First-principles data

Task: estimate the r2SCAN+rVV10 result for manganese aluminate spinel (space group Fd3̄m, no. 227).
Answer: lattice constant a 8.179 Å
In experiments on it, a = 8.277 Å (spinel).

Task: estimate the B3LYP result for antifluorite potassium oxide.
Answer: volume 22.4 Å³ per atom
As measured, K2O (Fm-3m) has a volume of 22.22 Å³/atom (diffraction).

Q: What does PBE give for sodium bromate (space group P2₁3, no. 198)?
A: The longitudinal speed of sound is 3.76 km/s, the transverse speed of sound is 2.18 km/s and the Debye temperature is 286 K.
As measured, it has a longitudinal speed of sound of 4 km/s (298 K), a transverse speed of sound of 2.236 km/s (cubic, single crystal, 300 K, Hill average of single-crystal constants, adiabatic, ultrasonic pulse) and a Debye temperature of 247 K.

Task: estimate the HSE06+D3 result for Ba₃Ho₂P₄S₁₆ (space group Pbcn, no. 60).
Answer: lattice constant a 18.808 Å, lattice constant b 10.105 Å and lattice constant c 12.419 Å
Experimentally, it has a = 19.088, b = 10.248, c = 12.565 Å (293 K, diffraction, on the paper's own axes).